Computed values

Formula	Space group	System	Functional	Remark	Result	observed
monoclinic CsO$_{2}$Sb	#15	-	PBEsol	-	a 8.084 Å; b-axis lattice constant 9.813 Å; c 5.586 Å; ρ$_{calc}$ 5.082 g/cm³; nearest-neighbor distance averaged over all atoms 2.230 Å; β (conventional cell) 122.3 °	a = 8.102, b = 9.772, c = 5.576 Å (single crystal, 293 K, single-crystal X-ray diffraction, on the paper's own axes)
cubic Ta (tantalum metal)	#229	(110)-oriented surface, 13.9 Å film	r²SCAN	-	work function φ 4.86 eV	work function 4.8 eV (bcc, (110) face)
tetragonal ordered CdTe$_{0.5}$Se$_{0.5}$	#115	$\mathrm{V_{Te}}^{0}$, 32-atom cell	HSE06@PBE	-	calculated largest eigenvalue gap in the neighborhood of the Fermi level 1.566 eV; calculated energy of the lowest unoccupied state relative to the highest occupied state 1.566 eV	-
YGe2TaO8	I-4	-	r²SCAN	doubtful: it includes the strain energy of another functional's geometry	formation energy per atom -2.62 eV atom⁻¹	-
MgCdZnO3	P3m1	(11-20) surface, 8.3 Å film	MACE-MPA-0 (machine-learned potential)	-	γ$_{surf}$ 0.85 J m-2	-
BaAg2TiS4	I222	(010) surface, 10.5 Å film	HSE06	-	electron affinity χ 4.26 eV	-
SrFe2As2	I4/mmm	(101) surface, 7.4 Å film	r²SCAN	doubtful	DOS within ~0.2 eV of E$_{F}$ 0.745 states/eV per atom	-
tetragonal Al$_{4}$NiZn	#97	$\mathrm{Ga_{Zn}}$, 1 in 4	r2SCAN+SOC	-	DOS within ~0.4 eV of E$_{F}$ 0.343 states/eV per atom	-